PET-OMAD-S (machine-learned potential) predicts that ordered In$_{0.75}$Al$_{0.25}$Sb in P$\bar{4}$3m has a Vickers hardness (empirical model) of 3.315 GPa, a v$_{L}$ (polycrystal) of 3.633 km/s, a speed of sound (shear waves, polycrystal) of 2.019 km/s and a Debye characteristic temperature from elastic data of 208.5 K.

PBEsol predicts that ordered InP$_{0.75}$Sb$_{0.25}$ in P$\bar{4}$3m has a Vickers hardness (empirical model) of 4.159 GPa, a v$_{L}$ (polycrystal) of 4.331 km/s, a speed of sound (shear waves, polycrystal) of 2.329 km/s and a Debye characteristic temperature from elastic data of 256.3 K.

MACE-MPA-0 (machine-learned potential) predicts that InB$_{3}$N$_{4}$ in P$\bar{4}$3m has a Vickers hardness (empirical model) of 14.98 GPa, a v$_{L}$ (polycrystal) of 8.355 km/s, a speed of sound (shear waves, polycrystal) of 4.375 km/s and a Debye characteristic temperature from elastic data of 724.2 K.

In the lab, GaSb (F-43m) shows a Knoop hardness of 450 kgf/mm², or 4.41 GPa (25 g load, orientation-dependent), a longitudinal speed of sound of 4.26 km/s (298 K), a transverse speed of sound of 2.52 km/s and a Debye temperature of 269 K (from the low-temperature elastic constants, on a single crystal). PET-OMAD-S (machine-learned potential) gives GaSb a Vickers hardness (empirical model) of 3.973 GPa, a v$_{L}$ (polycrystal) of 3.861 km/s, a speed of sound (shear waves, polycrystal) of 2.172 km/s and a Debye characteristic temperature from elastic data of 235.5 K.